DFT results

With DFT-PBEsol, we obtain for the (100) surface plane of ordered CsCl0.2Br0.8 (#87) (16.9 Å film) an ionization energy of 5.47 eV. With DFT-PBEsol, we obtain for OsO2 (P42/mnm) a lattice constant a of 4.471 Å, a lattice constant c of 3.193 Å, a density of 11.56 g/cm³, a mean distance to the nearest neighbour of 1.953 Å and a shortest distance between two atoms of 1.953 Å. In experiments on OsO2 (P42/mnm), a = 4.51, c = 3.19 Å (tetragonal) and the density is 11.37 g/cm³ (single crystal). With HSE06@PBE, we obtain for the (100) surface plane of InGa2N3 (#36) (5.0 Å film) a calculated band gap of 2.24 eV. Calculations on the (111) surface of Cu (Fm-3m) (10.3 Å film) with DFT (r2SCAN) yield a work function of 4.89 eV. Measurements on it find a work function of 4.9 eV (single crystal, (111) face, photoemission). Calculations on a Ga dopant on a Cd site (next to 6 Se) in Sn2Cd2SSe3 (#6) (25% Ga) with SCAN yield a density of states within about 0.4 eV of the Fermi level of 0.158 states/eV per atom. With TPSS, we obtain for a B dopant on a Si site (site 2 of 5) in Ge7Si5 (#156) (1 in 15) a calculated widest gap near the Fermi level of 0.390 eV and a calculated gap between filled and empty levels of 0.000 eV. With PBE+D3(BJ), we obtain for an I dopant on a Se site (site 2 of 2) in Ti2VS4Se2 (#156) (1 in 8) a lattice constant a of 3.374 Å, a lattice constant c of 17.13 Å, a mean distance from the doped site to its 3 nearest neighbours of 2.769 Å and a change in volume per atom of 2.737 %. Calculations on PdAu2 (#139) with DFT-PBE yield a formation energy of -0.07 eV/atom. Calculations on the (100) surface plane of LaRhGe3 (#107) (4.5 Å film) with DFT (r2SCAN) (remark: doubtful) yield a density of states within about 0.2 eV of the Fermi level of 0.666 states/eV per atom. Calculations on Ti2CN (R-3m) with vdW-DF2 yield a calculated band gap of 0.00 eV. Calculations on a (001)-oriented slab of AgCl (about 11 Å thick, with K for the outermost Ag) with DFT-PBEsol (remark: doubtful) yield an electron affinity of 1.52 eV. With DFT-PBE, we obtain for ε-Fe3N a density of states within about 0.4 eV of the Fermi level of 0.795 states/eV per atom, a spin polarisation near the Fermi level of -42.10 % and a largest spin moment on one atom of 2.061 μB. As measured, it has an ordered moment of 2.2 μB (powder, for Fe, 4.2 K, time-of-flight neutron diffraction). With DFT-PBE, we obtain for a neutral Li interstitial in HfTi3O8 (P2) (24-atom cell) (remark: doubtful) a net spin moment of the cell of 1.001 μB and a largest spin moment on one atom of 0.246 μB. Calculations on TaV (#11) with DFT-PBE yield a shortest distance between two atoms of 2.667 Å. With r²SCAN+rVV10, we obtain for the (100) surface plane of Ga2S2Te (#109) (14.5 Å film) an ionization energy of 5.62 eV. With HSE06@PBE, we obtain for the (010) surface of Na3Ag2F5 (Immm) (7.3 Å film) an electron affinity of 3.24 eV.